Simulation summary

## Hf1 Ta3 W4 (#123)
GGA-PBEsol results
volume per atom: 16.8 Å³ per atom

## Al5 W1 (#155)
GGA-PBEsol results
volume per atom: 15.2 Å³ per atom

## Au2 Cu1 Sb4 (#166)
AM05 results
volume per atom: 22.9 Å³ per atom

## As3 Ga5 P1 Sb1 (#44)
PET-OMAD-S (machine-learned potential) results
volume per atom: 23.2 Å³ per atom

## KGaBiH (P3m1)
r2SCAN meta-GGA results
volume per atom: 26.0 Å³ per atom

## Rh3Sn4 (R-3m)
GGA-PBEsol results
volume per atom: 18.6 Å³ per atom

## Nb2 Pt3 (#156), at a pressure of 12 GPa
PET-OMat-S (machine-learned potential) results
volume per atom: 15.8 Å³ per atom

## Hf2 O1 Sn1 (#43), at a pressure of 2 GPa
GGA-PBEsol results
volume per atom: 17.6 Å³ per atom

## B19 TiPt (#51)
r2SCAN meta-GGA results
volume per atom: 15.4 Å³ per atom
experimental value: TiPt (Pm-3m): volume = 16.26 Å³/atom (diffraction)

## Ir1 Ni3 Si5 Ti3 (#160)
r2SCAN meta-GGA results
volume per atom: 14.7 Å³ per atom

## C6 Hf1 Mo2 Ta4 Zr1 (#6), (010) in-plane biaxial strain of -1.5%
HSE06 hybrid DFT results
volume per atom: 12.1 Å³ per atom

## Cd5 Hg1 S3 Te3 (#8)
MACE-MPA-0 (machine-learned potential) results
volume per atom: 31.2 Å³ per atom

## C7 Si4 Ti3 (#160)
r2SCAN meta-GGA results
volume per atom: 11.5 Å³ per atom

## Ag1 Mn1 Te2 (#8)
GGA-PBEsol results
volume per atom: 24.9 Å³ per atom

## Pb7 S5 Se2 (#12)
r2SCAN meta-GGA results
volume per atom: 27.4 Å³ per atom

## S1 Sn4 Te9 Zr1 (#8)
rVV10 results
volume per atom: 32.5 Å³ per atom